{"formula": "body-centered cubic Ta", "xc": "PBE", "near-Fermi-level density of states (DOS, window half-width ≈ 0.4 eV) [states/eV per atom]": 1.315}
{"formula": "CaPd2P2 (calcium palladium phosphide)", "sg": "#69", "xc": "PBEsol", "near-Fermi-level density of states (DOS, window half-width ≈ 0.4 eV) [states/eV per atom]": 0.375, "G_H [GPa]": 53.19, "polycrystalline Young's modulus (Hill) [GPa]": 140.1, "frequency of the highest optical mode at Γ in the computed cell [cm⁻¹]": 447.4, "ν_H": 0.317, "polycrystalline longitudinal elastic wave velocity v_l [km s⁻¹]": 5.563}
{"formula": "Li", "sg": "Im-3m", "case": "started as bcc", "xc": "PBE", "near-Fermi-level density of states (DOS, window half-width ≈ 0.4 eV) [states/eV per atom]": 0.482, "direction-averaged ω_p [eV]": 6.712, "direction-averaged ρλ [10⁻¹⁶ Ω m²]": 9.453, "measured": "plasma energy 6.4 eV (by fitting optical data)"}
{"formula": "Bi", "sg": "P63/mmc", "xc": "WC", "near-Fermi-level density of states (DOS, window half-width ≈ 0.4 eV) [states/eV per atom]": 0.620}
{"formula": "HfScN2", "sg": "P4/nmm", "case": "2 + 2 superlattice", "xc": "revPBE", "near-Fermi-level density of states (DOS, window half-width ≈ 0.4 eV) [states/eV per atom]": 0.217}
{"formula": "HfZrN2 (hafnium zirconium nitride)", "sg": "#123", "xc": "PBEsol", "near-Fermi-level density of states (DOS, window half-width ≈ 0.4 eV) [states/eV per atom]": 0.315, "G_H [GPa]": 164.0, "polycrystalline Young's modulus (Hill) [GPa]": 411.6, "frequency of the highest optical mode at Γ in the computed cell [cm⁻¹]": 521.2, "mixing energy relative to ZrN and HfN in the Fm-3m structure [meV atom⁻¹]": 1.197, "ν_H": 0.255}
{"formula": "intermetallic LaZn", "sg": "#166", "xc": "r2SCAN", "near-Fermi-level density of states (DOS, window half-width ≈ 0.4 eV) [states/eV per atom]": 0.935}
{"formula": "Mg3PbSe4 (magnesium lead selenide)", "sg": "#221", "xc": "PBE", "near-Fermi-level density of states (DOS, window half-width ≈ 0.4 eV) [states/eV per atom]": 0.044}
{"formula": "Ti6AlInC2 (titanium aluminum indium carbide)", "sg": "#225", "xc": "PBEsol", "near-Fermi-level density of states (DOS, window half-width ≈ 0.4 eV) [states/eV per atom]": 0.674, "G_H [GPa]": 105.7, "polycrystalline Young's modulus (Hill) [GPa]": 260.3, "frequency of the highest optical mode at Γ in the computed cell [cm⁻¹]": 685.5, "mixing energy relative to Ti3AlC and Ti3InC in the Pm-3m structure [meV atom⁻¹]": 2.840, "ν_H": 0.232}
{"formula": "B2 ScAg", "sg": "#221", "xc": "LDA", "near-Fermi-level density of states (DOS, window half-width ≈ 0.4 eV) [states/eV per atom]": 1.027}
{"formula": "hexagonal VB2", "xc": "PBE", "near-Fermi-level density of states (DOS, window half-width ≈ 0.4 eV) [states/eV per atom]": 0.401}
{"formula": "CoNi3Si8", "sg": "Pm-3m", "xc": "PBE", "remark": "doubtful", "near-Fermi-level density of states (DOS, window half-width ≈ 0.4 eV) [states/eV per atom]": 0.184, "mixing energy relative to CoSi2 and NiSi2 in the Fm-3m structure [meV atom⁻¹]": -31.02}
{"formula": "ScTiN2 (scandium titanium nitride)", "sg": "#129", "case": "2/2 superlattice", "xc": "PBEsol", "near-Fermi-level density of states (DOS, window half-width ≈ 0.4 eV) [states/eV per atom]": 0.269}
{"formula": "intermetallic Ag3Ir", "sg": "#221", "xc": "LDA", "near-Fermi-level density of states (DOS, window half-width ≈ 0.4 eV) [states/eV per atom]": 0.723, "mixing enthalpy (reference states: Ir and Ag, both in space group Fm-3m) [meV atom⁻¹]": 426.8}
{"formula": "Ir", "xc": "r2SCAN", "near-Fermi-level density of states (DOS, window half-width ≈ 0.4 eV) [states/eV per atom]": 0.898}
{"formula": "Sc2TiB6", "sg": "R-3m", "xc": "PBE", "near-Fermi-level density of states (DOS, window half-width ≈ 0.4 eV) [states/eV per atom]": 0.277, "mixing energy relative to TiB2 and ScB2 in the P6/mmm structure [meV atom⁻¹]": 16.54}
{"formula": "Ag", "xc": "SCAN", "near-Fermi-level density of states (DOS, window half-width ≈ 0.4 eV) [states/eV per atom]": 0.269}
{"formula": "intermetallic MgZn3", "sg": "#194", "xc": "r2SCAN", "near-Fermi-level density of states (DOS, window half-width ≈ 0.4 eV) [states/eV per atom]": 0.229}
{"formula": "YMg2B6 (yttrium magnesium boride)", "sg": "#166", "xc": "LDA", "near-Fermi-level density of states (DOS, window half-width ≈ 0.4 eV) [states/eV per atom]": 0.225}
{"formula": "HfTi3B8 (hafnium titanium boride)", "sg": "#191", "xc": "PBEsol", "near-Fermi-level density of states (DOS, window half-width ≈ 0.4 eV) [states/eV per atom]": 0.128, "G_H [GPa]": 262.2, "polycrystalline Young's modulus (Hill) [GPa]": 590.9, "stiffness matrix element C11 [GPa]": 657.3, "stiffness matrix element C12 [GPa]": 68.32, "stiffness matrix element C13 [GPa]": 117.3}
{"formula": "La3PbTe4 (lanthanum lead telluride)", "sg": "#221", "xc": "PBEsol", "near-Fermi-level density of states (DOS, window half-width ≈ 0.4 eV) [states/eV per atom]": 0.606, "G_H [GPa]": 21.93, "polycrystalline Young's modulus (Hill) [GPa]": 58.19, "frequency of the highest optical mode at Γ in the computed cell [cm⁻¹]": 148.8, "ν_H": 0.327, "polycrystalline longitudinal elastic wave velocity v_l [km s⁻¹]": 3.463}
{"formula": "V", "sg": "Im-3m", "xc": "LDA", "near-Fermi-level density of states (DOS, window half-width ≈ 0.4 eV) [states/eV per atom]": 1.523}
{"formula": "intermetallic Mo3W", "sg": "#225", "xc": "WC", "near-Fermi-level density of states (DOS, window half-width ≈ 0.4 eV) [states/eV per atom]": 0.603}
{"formula": "B2 CoAl", "sg": "Pm-3m", "xc": "PBEsol", "remark": "doubtful", "near-Fermi-level density of states (DOS, window half-width ≈ 0.4 eV) [states/eV per atom]": 0.430}
{"formula": "Sn2Si (tin silicide)", "sg": "#141", "xc": "LDA", "near-Fermi-level density of states (DOS, window half-width ≈ 0.4 eV) [states/eV per atom]": 0.421, "mixing enthalpy (reference states: Sn and Si, both in space group I41/amd) [meV atom⁻¹]": 91.97}
{"formula": "B2 ZrRu", "sg": "#221", "xc": "optB88-vdW", "near-Fermi-level density of states (DOS, window half-width ≈ 0.4 eV) [states/eV per atom]": 0.402}
{"formula": "D03 Ta3W", "xc": "PBEsol", "near-Fermi-level density of states (DOS, window half-width ≈ 0.4 eV) [states/eV per atom]": 1.051, "G_H [GPa]": 76.42, "polycrystalline Young's modulus (Hill) [GPa]": 206.8, "frequency of the highest optical mode at Γ in the computed cell [cm⁻¹]": 183.8, "mixing enthalpy (reference states: W and Ta, both in space group Im-3m) [meV atom⁻¹]": -43.43, "ν_H": 0.353}
{"formula": "CsCl-type RuAl", "xc": "optB86b-vdW", "near-Fermi-level density of states (DOS, window half-width ≈ 0.4 eV) [states/eV per atom]": 0.743, "direction-averaged ω_p [eV]": 7.765, "direction-averaged ρλ [10⁻¹⁶ Ω m²]": 5.583}
{"formula": "SrHg", "sg": "Pm-3m", "xc": "r2SCAN", "near-Fermi-level density of states (DOS, window half-width ≈ 0.4 eV) [states/eV per atom]": 0.636}
{"formula": "fcc Ca", "xc": "PBE", "near-Fermi-level density of states (DOS, window half-width ≈ 0.4 eV) [states/eV per atom]": 1.175}
{"formula": "intermetallic VW", "sg": "#221", "xc": "LDA", "near-Fermi-level density of states (DOS, window half-width ≈ 0.4 eV) [states/eV per atom]": 0.719, "frequency of the highest optical mode at Γ in the computed cell [cm⁻¹]": 299.1}
{"formula": "Al", "xc": "rSCAN", "remark": "doubtful", "near-Fermi-level density of states (DOS, window half-width ≈ 0.4 eV) [states/eV per atom]": 0.348}